Calculated properties

formula; symmetry; system; functional; result; measured
Tl₂VF₆; Fm-3m, no. 225; under uniaxial strain of -0.8% in the [111] direction; GGA-PBEsol; "unit cell dimension a 8.487 Å; density ρ 6.234 g cm⁻³; mean NN distance 2.103 Å; shortest Tl–neighbor distance in the first coordination shell 3.002 Å; longest center-to-vertex distance in the Tl coordination polyhedron 3.024 Å; mean strain normal to the load axis 0.309 %"; -
ordered Sc₀.₂₅In₀.₅Al₀.₂₅N; Amm2, no. 38; P = 15 GPa; r²SCAN; "unit cell dimension a 3.313 Å; unit-cell parameter b 6.760 Å; c lattice constant 9.156 Å; density ρ 5.791 g cm⁻³; mean NN distance 1.955 Å; shortest Al–neighbor distance in the first coordination shell 1.856 Å"; -
TaPt2; I4/mmm; -; r²SCAN; "unit cell dimension a 3.390 Å; c lattice constant 8.434 Å; density ρ 19.57 g cm⁻³; mean NN distance 2.740 Å; min. NN distance for Pt 2.731 Å"; -
LuScAu₂O₆; P2/m, no. 10; +4.5% (100) biaxial strain; r²SCAN; "unit cell dimension a 6.320 Å; unit-cell parameter b 3.373 Å; c lattice constant 6.899 Å; density ρ 8.226 g cm⁻³; mean NN distance 2.062 Å; shortest O–neighbor distance in the first coordination shell 1.967 Å"; -
Zn₂SiO₄; I-42d, no. 122; -; GGA-PBEsol; "unit cell dimension a 7.019 Å; c lattice constant 6.427 Å; density ρ 4.674 g cm⁻³; mean NN distance 1.734 Å"; "a = 7.007, c = 6.464 Å (diffraction structure refinement); Zn2SiO4 (willemite, R-3): density 4 g/cm³ (specific gravity of mineral)"
MgYZn₄; P6/mmm, no. 191; -; r²SCAN; "unit cell dimension a 4.309 Å; c lattice constant 6.779 Å; density ρ 5.707 g cm⁻³; mean NN distance 2.664 Å"; -
ordered Ge₀.₂₅Si₀.₇₅; Cm, no. 8; -; r²SCAN; "unit cell dimension a 12.88 Å; unit-cell parameter b 3.885 Å; c lattice constant 6.727 Å; density ρ 3.143 g cm⁻³; mean NN distance 2.366 Å; interaxial angle β in the conventional cell 100.0 °"; -
Cu₃AlS₄; I-42m, no. 121; -; r²SCAN; "unit cell dimension a 5.207 Å; c lattice constant 10.56 Å; density ρ 4.011 g cm⁻³; mean NN distance 2.265 Å"; -
LiH₄WNS₄; I-4, no. 82; -; HSE06+D3; "unit cell dimension a 7.973 Å; c lattice constant 5.922 Å; density ρ 2.974 g cm⁻³; mean NN distance 1.681 Å"; -
anti-CdI2-type Ti₂O; -; -; r²SCAN; "unit cell dimension a 2.951 Å; c lattice constant 4.816 Å; density ρ 5.109 g cm⁻³; mean NN distance 2.140 Å; average distance from Ti to its 3 nearest neighbors 2.140 Å"; a = 2.96 Å (anti-CdI2 type, 298 K), density 5 g/cm³ (hexagonal, X-ray density)
PdNiGe; P4/nmm; +0.5% uniaxial strain along [110]; r²SCAN; "unit cell dimension a 3.617 Å; c lattice constant 6.203 Å; density ρ 9.731 g cm⁻³; mean NN distance 2.391 Å; shortest Ni–neighbor distance in the first coordination shell 2.358 Å; longest center-to-vertex distance in the Ni coordination polyhedron 2.565 Å"; unstrained PdNiGe (PbFCl type, P4/nmm): a = 3.595, c = 6.272 Å (X-ray diffraction), density 9.74 g/cm³ (X-ray density, X-ray diffraction)
PbSe; P2₁/m, no. 11; P = 1.5 GPa; r²SCAN; "unit cell dimension a 6.027 Å; unit-cell parameter b 4.105 Å; c lattice constant 10.29 Å; density ρ 7.557 g cm⁻³; mean NN distance 2.853 Å; average of the 5 shortest interatomic distances from the Se site 3.007 Å"; PbSe (NaCl type, Fm-3m) at ambient pressure: density 8.274 g/cm³ (300 K)
SrCaSi4; I-4m2; -; r²SCAN; "unit cell dimension a 4.357 Å; c lattice constant 13.65 Å; density ρ 3.076 g cm⁻³; mean NN distance 2.585 Å"; SrCaSi4 (P-3m1): density 2.93 g/cm³ (directly measured density)
rock-salt SrS; -; under uniaxial strain of +0.8% in the [111] direction; r²SCAN; "unit cell dimension a 6.054 Å; density ρ 3.583 g cm⁻³; mean NN distance 3.027 Å; shortest S–neighbor distance in the first coordination shell 3.027 Å; longest center-to-vertex distance in the S coordination polyhedron 3.027 Å; mean strain normal to the load axis -0.217 %"; unstrained SrS (cubic, Fm-3m): a = 6.02 Å, density 3.7 g/cm³ (288 K)
Cs₃ClBr₂; P-3m1, no. 164; -; HSE; "unit cell dimension a 5.122 Å; c lattice constant 12.56 Å; density ρ 3.456 g cm⁻³; mean NN distance 3.606 Å"; -
Y₅InN₆; P2/m, no. 10; +2.4% (010) biaxial strain; HSE; "unit cell dimension a 6.082 Å; unit-cell parameter b 3.391 Å; c lattice constant 8.565 Å; density ρ 6.048 g cm⁻³; mean NN distance 2.421 Å; shortest Y–neighbor distance in the first coordination shell 2.421 Å"; -
SnGe₅; P3m1, no. 156; P = 3 GPa; r²SCAN; "unit cell dimension a 4.065 Å; c lattice constant 9.983 Å; density ρ 5.601 g cm⁻³; mean NN distance 2.453 Å; shortest Sn–neighbor distance in the first coordination shell 2.545 Å; longest center-to-vertex distance in the Sn coordination polyhedron 2.611 Å"; -
ordered Hg₀.₄Zn₀.₆S₀.₄Se₀.₆; R3m, no. 160; -; r²SCAN; "unit cell dimension a 4.056 Å; c lattice constant 50.47 Å; density ρ 6.225 g cm⁻³; mean NN distance 2.445 Å"; -
ordered In₀.₂₅Ga₀.₂₅Al₀.₅Sb₀.₅As₀.₅; Cm, no. 8; -; HSE; "unit cell dimension a 14.05 Å; unit-cell parameter b 4.247 Å; c lattice constant 7.407 Å; density ρ 4.821 g cm⁻³; mean NN distance 2.546 Å; interaxial angle β in the conventional cell 100.0 °"; -
Sn₂O₃; C2/m, no. 12; +1% (001) biaxial strain; r2SCAN+D3(BJ); "unit cell dimension a 14.72 Å; unit-cell parameter b 3.246 Å; c lattice constant 7.960 Å; density ρ 5.915 g cm⁻³; mean NN distance 2.074 Å; shortest O–neighbor distance in the first coordination shell 2.037 Å"; -
Mg₃BN₃; P6₃/mmc, no. 194; -; HSE; "unit cell dimension a 3.530 Å; c lattice constant 16.03 Å; density ρ 2.414 g cm⁻³; mean NN distance 1.737 Å; shortest Mg–neighbor distance in the first coordination shell 2.036 Å; longest center-to-vertex distance in the Mg coordination polyhedron 2.135 Å"; a = 3.545, c = 16.035 Å (diffraction), density 2.4 g/cm³ (hexagonal, Mg3BN3(I), low-pressure phase, calculated from lattice parameters)
Ga6As5Sb; P3m1; -; r²SCAN; "unit cell dimension a 4.049 Å; c lattice constant 20.06 Å; density ρ 5.331 g cm⁻³; mean NN distance 2.473 Å"; -
CrB-type NbB; -; +4.5% (010) biaxial strain; r²SCAN; "unit cell dimension a 3.447 Å; unit-cell parameter b 8.591 Å; c lattice constant 3.309 Å; density ρ 7.030 g cm⁻³; mean NN distance 2.212 Å; shortest Nb–neighbor distance in the first coordination shell 2.466 Å"; "NbB (Cmcm): a = 3.296, b = 8.722, c = 3.165 Å (polycrystal, 295 K, powder X-ray diffraction, on the paper's own axes); unstrained NbB (Bf, orthorhombic, Cmcm): density 7.6 g/cm³"
NbSiP; P4/nmm, no. 129; -; r²SCAN; "unit cell dimension a 3.428 Å; c lattice constant 7.755 Å; density ρ 5.537 g cm⁻³; mean NN distance 2.553 Å; shortest P–neighbor distance in the first coordination shell 2.617 Å; longest center-to-vertex distance in the P coordination polyhedron 2.953 Å"; -
NaLi₂LaSb₂; P-3m1, no. 164; -; r²SCAN; "unit cell dimension a 4.726 Å; c lattice constant 7.637 Å; density ρ 4.713 g cm⁻³; mean NN distance 2.934 Å"; -
HfAuCu₄; F-43m, no. 216; -; r²SCAN; "unit cell dimension a 6.889 Å; density ρ 12.79 g cm⁻³; mean NN distance 2.573 Å; shortest Au–neighbor distance in the first coordination shell 2.856 Å; longest center-to-vertex distance in the Au coordination polyhedron 2.983 Å"; -
PbSe₂; Pa-3, no. 205; +1.2% (111) biaxial strain; HSE; "unit cell dimension a 7.254 Å; density ρ 6.356 g cm⁻³; mean NN distance 2.603 Å; shortest Se–neighbor distance in the first coordination shell 2.357 Å; longest center-to-vertex distance in the Se coordination polyhedron 2.360 Å; out-of-plane strain normal to (111) -1.745 %"; -
Sc₃AsS₂; Immm, no. 71; -; r²SCAN; "unit cell dimension a 3.751 Å; unit-cell parameter b 5.309 Å; c lattice constant 11.24 Å; density ρ 4.065 g cm⁻³; mean NN distance 2.642 Å"; -
SnGe3; I-42d; -; r²SCAN; "unit cell dimension a 5.911 Å; c lattice constant 11.76 Å; density ρ 5.444 g cm⁻³; mean NN distance 2.515 Å"; -
Sr₂GeO₄; P2₁/m, no. 11; -; r²SCAN; "unit cell dimension a 5.731 Å; unit-cell parameter b 5.858 Å; c lattice constant 6.950 Å; density ρ 4.703 g cm⁻³; mean NN distance 1.964 Å; interaxial angle β in the conventional cell 109.3 °"; -
Ga2S3; Imm2; -; r²SCAN; "unit cell dimension a 3.674 Å; unit-cell parameter b 11.13 Å; c lattice constant 5.348 Å; density ρ 3.579 g cm⁻³; mean NN distance 2.249 Å"; Ga2S3 (β): density 3.63 g/cm³ (300 K)
In6WO12; R-3; -; r²SCAN; "unit cell dimension a 9.518 Å; c lattice constant 8.950 Å; density ρ 7.554 g cm⁻³; mean NN distance 2.020 Å; shortest W–neighbor distance in the first coordination shell 1.926 Å; longest center-to-vertex distance in the W coordination polyhedron 1.926 Å"; a = 9.48, c = 8.941 Å (rhombohedral, powder, X-ray diffraction)